r2SCAN+U fit to orders, Monte Carlo gives CrTa2O6 [P21/c] (transition: Néel) a Néel temperature by the fit to orders of 28 K. In experiments on it, the Néel temperature is 10.3 K (by neutron diffraction, on a powder).

DFT-r2SCAN gives LiSiBO4 [I-4] a formation energy of -2.8 eV per atom.

r2SCAN+U predicts that Rb2NaCeI6 [Fm-3m] (remark: the magnetic order is undecided) has a net magnetic moment of 0.1 μB per atom.

DFT-PBE predicts that tetragonal UTiSb [P4/nmm] has a computed band gap of 0.0 eV.